First-principles data

With DD-r2SCANH with spin-orbit coupling, we obtain for spinel ZnIn2O4 (Fd-3m) a calculated band gap of 3.92 eV. Calculations on GeI3In (R3c, No. 161) with r2SCAN+rVV10 yield a calculated band gap of 1.26 eV. Calculations on OSTh (P4/nmm, No. 129) with HSE06 yield a calculated band gap of 1.99 eV. In experiments on it, the band gap is 2.22 eV (single crystal, single-crystal optical absorption). With HSE06, we obtain for As6Be2Zn7 (P2_1, No. 4) a calculated band gap of 0.66 eV. With r2SCAN+rVV10, we obtain for IrO6Sc3 (R-3, No. 148) a calculated band gap of 2.51 eV. With DD-r2SCANH with spin-orbit coupling, we obtain for GaO (I4/mmm, No. 139) a calculated band gap of 3.76 eV. Calculations on RbNaNb2Se4 (P21/m) with TASK yield a calculated band gap of 0.00 eV. With r²SCAN, we obtain for AsBO3 (R3c, No. 161) a calculated band gap of 4.56 eV. Calculations on Co2MoTe6 (P-31m, No. 162) with r²SCAN yield a calculated band gap of 0.00 eV. Calculations on Ba6O8Th (Fm-3m, No. 225) with HSE06 yield a calculated band gap of 4.09 eV. Calculations on O8Se2TeTi (C2/c, No. 15) with r2SCAN+rVV10 yield a calculated band gap of 2.95 eV. Calculations on BeN2Si (Pmc2_1, No. 26) with an optimally tuned hybrid yield a calculated band gap of 7.25 eV. Calculations on F2O2 (C2, No. 5) with HSEsol yield a calculated band gap of 6.66 eV. With HSE06, we obtain for ordered LiTa0.25Nb0.75O3 (R3, No. 146) a calculated band gap of 5.13 eV. In the lab, LiTa0.25Nb0.75O3 (alloy, R3c) shows a band gap of 4.1 eV (diffuse reflectance). Calculations on AlC2LiN4 (Pbcn, No. 60) with B3LYP yield a calculated band gap of 5.30 eV. Calculations on SiS2 (I-4) with HSE06 yield a calculated band gap of 3.84 eV. With HSE06, we obtain for As4BeCdGe2 (I-4, No. 82) a calculated band gap of 1.01 eV. Calculations on AlAsGe2In2Li2 (Imm2, No. 44) with r2SCANh yield a calculated band gap of 0.89 eV. Calculations on TlTmTe2 (R-3m) with HSE06 (remark: 4f levels left out) yield a calculated band gap of 0.99 eV. Calculations on Ca7LaPt2 (C2) with r²SCAN yield a calculated band gap of 0.00 eV. Calculations on La2NiO6Ti (P-1, No. 2) with r²SCAN yield a calculated band gap of 1.71 eV. With r2SCANh, we obtain for InO (I4/mmm, No. 139) a calculated band gap of 1.71 eV. With r2SCAN+rVV10, we obtain for chair graphane (CH) a calculated band gap of 3.83 eV. With r2SCAN+rVV10, we obtain for ordered Tl2SiTe2.5Se0.5 (P-1, No. 2) a calculated band gap of 0.80 eV. With HSE06, we obtain for F2OS (Pmn2_1, No. 31) a calculated band gap of 6.71 eV. Calculations on YBO3 (R-3c) with HSE06 yield a calculated band gap of 7.04 eV. Calculations on Ba2NbO6Tl (Fm-3m, No. 225) with G0W0 with spin-orbit coupling yield a calculated band gap of 4.07 eV. Calculations on LaBiAl2O6 (R3) with r2SCANh yield a calculated band gap of 4.66 eV. With HSE06, we obtain for B6Cs4Sb11 (R3, No. 146) a calculated band gap of 1.01 eV. Calculations on Si3F10 (P1) with HSE06 yield a calculated band gap of 3.13 eV. With HSE06, we obtain for Ga5Lu3O12 (Ia-3d, No. 230) a calculated band gap of 5.21 eV. Measurements on it find an optical gap of 5.53 eV (295 K, absorption onset). With HSE06, we obtain for hexagonal Al2BaO4 (P6_3, No. 173) a calculated band gap of 5.80 eV. When Al2BaO4 (P63) is measured, the optical gap is 6.5 eV (roughly, at 10 K, by ultraviolet excitation spectroscopy, on a powder).